According to PBEsol, the (100) surface plane of barium indium germanide (Ba$_{3}$In$_{2}$Ge$_{2}$) in Immm (d$_{slab}$ = 6.7 Å) has a surface energy of 0.72 J/m².
At the EAM (force field) level, intermetallic Co$_{2}$AgNi$_{6}$Cu$_{6}$ in Fmm2 shows a bulk modulus of 136 GPa.
According to HISS, the (100) surface of ScHfSn in P4/nmm (10.5 Å film) (remark: doubtful: it includes the strain energy of another functional's geometry) has a surface energy of 1.76 J/m².
At the MS-B86bl level, Mg replacing Cu (MgCu) in strontium lanthanum copper telluride (SrLaCuTe$_{3}$) in Cmcm (1 out of 6) shows a calculated widest gap near the Fermi level of 1.008 eV and a calculated gap between filled and empty levels of 0.000 eV.
According to HSE06, zinc incorporated on the boron sublattice in B1 Ba1 Bi1 S4 in P-1 (1 in 6) has a calculated widest gap near the Fermi level of 1.828 eV and a calculated gap between filled and empty levels of 0.000 eV. When undoped B1 Ba1 Bi1 S4 (C2/m) is measured, the band gap is 2.34 eV (experimental value quoted from Geng et al.).
At the SCAN+rVV10 level, intermetallic Ta$_{3}$W$_{2}$Mo(110) surface in P4/mmm (d$_{slab}$ = 9.1 Å) (remark: doubtful: it includes the strain energy of another functional's geometry) shows a surface energy of 3.24 J/m².
According to r2SCAN, NiAs-type niobium monosulfide(10$\bar{1}$0) surface in P6$_{3}$/mmc (d$_{slab}$ = 8.5 Å) has a mean distance to the nearest neighbour of 2.438 Å, a distance between the film's outermost nuclei of 7.709 Å and a shortest distance between two atoms of 2.359 Å.
At the r2SCAN+D3(BJ)-ATM level, CdZn$_{3}$Se$_{2}$Te$_{2}$ in P3m1 shows a volume of 26.8 Å³ per atom.